Computed values

Calculations on L10 CoPt in P4/mmm (spins alternating (001) planes) with PBEsol yield a D(E) averaged from about 0.4 eV below to about 0.4 eV above EF of 1.311 states/eV per atom, a maximum local spin moment of 1.813 Bohr magnetons and a total energy with respect to the ferromagnetically initialised solution of 31.56 meV per Co atom. Experiment gives CoPt (P4/mmm) an ordered moment of 1.7 μB (for Co, on a powder).
With r2SCAN, we obtain for WC in P63mc a D(E) averaged from about 0.4 eV below to about 0.4 eV above EF of 0.504 states/eV per atom.
With SCAN, we obtain for Fe in I4/mmm a D(E) averaged from about 0.4 eV below to about 0.4 eV above EF of 1.060 states/eV per atom and a maximum local spin moment of 2.181 Bohr magnetons. Experiment gives Fe (fcc, Fm-3m) an ordered moment of 0.7 μB (for Fe, metastable fcc phase).
With PBE, we obtain for Fe3Ni3P4Cl4 in Imm2 (remark: not the ground state) a D(E) averaged from about 0.4 eV below to about 0.4 eV above EF of 0.745 states/eV per atom, a near-EF spin polarization of -9.87 % and a maximum local spin moment of 2.284 Bohr magnetons.
With PBEsol, we obtain for CaMg in R3̄m (C2/m order) a D(E) averaged from about 0.4 eV below to about 0.4 eV above EF of 0.944 states/eV per atom.
With TPSS, we obtain for V3Al2N in P4132 (on the lattice of V3Ga2N) a D(E) averaged from about 0.4 eV below to about 0.4 eV above EF of 0.568 states/eV per atom.
With PBEsol, we obtain for Ta₆MnCoC₈ in C2/m (+1% biaxial strain in the (100) plane) a D(E) averaged from about 0.4 eV below to about 0.4 eV above EF of 0.476 states/eV per atom, an energy difference ΔE with respect to the unstrained lattice of 3.319 meV/atom and an average of the two in-plane principal stresses (tension taken as positive) of 5.374 GPa.
Calculations on HfZrTi4N6 in C2 (+3.38% shear strain between [001] and [010]) with rev-vdW-DF2 yield a D(E) averaged from about 0.4 eV below to about 0.4 eV above EF of 0.409 states/eV per atom.